Computed values

Within r2SCAN, from the optical spectrum, hexagonal Laves phase VBe2 is found to have a plasma frequency ωp of the free electrons of 2.88 eV.
rhombohedral Rb4HCl2 (R-3m) was studied in r2SCAN, for the best-conducting or the mean polarisation, where its photon energy at which the interband ε2 reaches 1 for the best-conducting or the mean polarization equals 4.59 eV and its lowest plasmon energy for the electric field along the most conductive direction or averaged over directions equals 1.39 eV.
Within DFT (r2SCAN), CrSi2-type WAl2 (P6222) is found to have an rms Fermi velocity of 2.40 10⁵ m/s.
Within r2SCAN+rVV10, tetragonal PmTeCl (P4/nmm) (remark: 4f moments left out) is found to have a magnetic moment per atom of 0.00 μB/atom.
tetragonal Li17Nb3Rh2Te8 (P4/nmm) (wavelength: 633, thickness: 10) was studied in DFT (PBEsol), where its CIE 1976 colour parameter b* equals 3, its C* value in CIELAB colour space equals 4, its flat-surface solar absorptance equals 71 %, its visible light transmittance of a film 10 nm thick equals 59 %, its photon-energy span of the hyperbolic band equals 0.00 eV and its polarised reflectance contrast ΔR at 633 nm equals 7 points.
tetragonal Rb2MnCrBr6 (I4/m) was studied in r2SCAN+U+rVV10, where its largest atomic magnetic moment equals 4.50 μB, its magnetic polarization J equals 0.00 T and its FM stabilisation energy against the most favourable competing order equals -3 meV per magnetic atom.
tetragonal Li4WO5 (I4) was studied in r2SCAN+U, where its magnetic moment per atom equals 0.00 μB/atom.
Within DFT (r2SCAN), tetragonal Al4Ge4Si3As5 (P-4m2) is found to have a cell volume per atom of 22.5 Å^3/atom.
tetragonal CaNi2Si2 (I4/mmm) was studied in DFT (r2SCAN), where its ρph(300 K) along the best-conducting direction (r2SCAN) equals 12.32 micro-ohm cm, its ratio of the largest to the smallest principal resistivity calculated with r2SCAN equals 1.1, its phonon-limited resistivity at 77 K from the Ziman formula (r2SCAN) equals 1.73 micro-ohm cm, its phonon-limited (1/ρ)(dρ/dT) at room temperature equals 0.38 % per K, its electron transport lifetime τtr at room temperature (Drude model, r2SCAN) equals 12.3 fs and its r2SCAN plasma frequency equals 5.51 eV.
NbNiP (Pnma) was studied in r2SCAN, for the best-conducting or the mean polarisation, where its lowest plasmon energy for the electric field along the most conductive direction or averaged over directions equals 22.70 eV.
orthorhombic Tl2BeCl4 (Pnma) was studied in r2SCAN+rVV10, where its magnetic moment per atom equals 0.00 μB/atom.
monoclinic TaNb4Sb2Te2 (Cm) was studied in PBEsol, at 300 K with vibrations, where its vibrationally corrected PBEsol equilibrium volume at room temperature equals 21.14 Å^3/atom.
Experimentally, BiTeI (P3m1) has an optical gap of 0.46 eV (E parallel to c, possibly direct transition). trigonal bismuth telluroiodide (BiTeI) (P3m1) was studied in HSE06 with spin-orbit coupling, where its uniaxial spin fraction at the CB edge (HSE06) equals 50 %, its HSE06 spin-splitting energy ΔE at the CBM equals 380 meV, its HSE06+SOC band gap equals 0.24 eV, its uniaxial share of the spin texture around the valence band maximum, calculated with HSE06 equals 50 %, its HSE06 spin-splitting energy ΔE at the VBM equals 282 meV and its HSE06 conduction-band-edge Rashba constant equals 4.22 eV Å.
When TeO3 (R-3c) is measured, the band gap is 3.25 eV (VF3-type rhombohedral (phase I, beta-TeO3), powder). Within DD-r2SCANH with spin-orbit coupling, TeO3 (R-3c) is found to have a calculated band gap Eg of 3.74 eV.
tetragonal CsTa2HO5 (I41md) was studied in DFT (r2SCAN), where its density equals 6.76 g/cc, its ΔE vs. competing phases equals 13 meV per atom and its E_coh equals 6.27 eV/atom.
Within Boltzmann equation in PET-MAD, on a structure that the potential relaxed and DFT didn't, with Sb's mass set to 74.9, tetragonal Li2Th3Sb2O4 (I4/mmm) (temperature: 300, mass of: Sb, mass: 74.9) is found to have a wave-like tunneling fraction of κL at room temperature from the Boltzmann transport equation with a machine learning potential and one element's atomic mass altered of 5 %, a four-phonon scattering fraction for heat-carrying phonons at room temperature (BTE, MLIP, one element's mass changed) of 5 % and a phonon mean free path at 50% cumulative lattice thermal conductivity at room temperature (BTE, machine-learning potential, one element's mass changed) of 23.0 nm.